Computed values

With HSE03, we obtain for Ir2CdAl (P4/mmm) (on the lattice of Ir2ZnAl) a density of states within about 0.2 eV of the Fermi level of 0.203 states/eV per atom.
With HSEsol+SOC, we obtain for CaLi2AlS4 (I-42m, #121) a density of states within about 0.2 eV of the Fermi level of 0.644 states/eV per atom.
Calculations on YNi2Ge2 (I4/mmm, #139) with DFT (PBEsol) yield a density of states within about 0.2 eV of the Fermi level of 0.667 states/eV per atom, a Drude plasma energy (mean over directions) of 4.775 eV, a Drude plasma energy (in the basal plane) of 4.313 eV, a Drude plasma energy (along c) of 5.585 eV, a resistivity times mean free path, ρλ (mean over directions) of 11.26 10⁻¹⁶ Ω m² and a resistivity times mean free path, ρλ (in the basal plane) of 12.47 10⁻¹⁶ Ω m².
Calculations on ZrTiSb (P4/nmm) with r2SCAN meta-GGA yield a density of states within about 0.2 eV of the Fermi level of 0.651 states/eV per atom, a Drude plasma energy (mean over directions) of 3.519 eV, a Drude plasma energy (in the basal plane) of 3.967 eV, a Drude plasma energy (along c) of 2.380 eV, a resistivity times mean free path, ρλ (mean over directions) of 16.47 10⁻¹⁶ Ω m² and a resistivity times mean free path, ρλ (in the basal plane) of 13.23 10⁻¹⁶ Ω m².
Calculations on MgYIr2Ga2 (P-3m1, #164) with DFT (PBEsol) yield a density of states within about 0.2 eV of the Fermi level of 0.298 states/eV per atom, a shear modulus (Hill average) of 58.38 GPa, a Young's modulus (Hill average) of 150.4 GPa, an elastic constant C11 of 247.5 GPa, an elastic constant C12 of 105.9 GPa and an elastic constant C13 of 74.44 GPa.
Calculations on BaPdZnGa (R3m, #160) with HSE06 hybrid DFT yield a density of states within about 0.2 eV of the Fermi level of 0.431 states/eV per atom and a mean Fermi velocity of 6.701 10⁵ m/s.
Calculations on B2 RuAl (Pm-3m, #221) with r2SCAN meta-GGA yield a density of states within about 0.2 eV of the Fermi level of 0.760 states/eV per atom, a mean Fermi velocity of 5.822 10⁵ m/s, a shear modulus (Hill average) of 118.4 GPa, a Young's modulus (Hill average) of 302.0 GPa, an elastic constant C11 of 351.2 GPa and an elastic constant C12 of 159.7 GPa. As measured, it has a shear modulus of 106 GPa (polycrystal, experimental column of Table 8) and a Young's modulus of 267 GPa (B2).
Calculations on TiPtCuIn (F-43m, #216) with LAK yield a density of states within about 0.2 eV of the Fermi level of 0.389 states/eV per atom and a mean Fermi velocity of 2.969 10⁵ m/s.